DFT results

HgZnS2 (P-4m2, no. 115), +1.5% uniaxial strain along [100], other dimensions held by GW (G₀W₀@PBE) → theoretical smallest direct gap 1.080 eV
Zn3MgO4 (Amm2, no. 38), -2% uniaxial strain along [010] by HSE06@PBE → theoretical smallest direct gap 2.967 eV [experiment: Mg0.25Zn0.75O (alloy, wurtzite, P63mc): band gap 3.8 eV (film, 300 K, optical absorption)]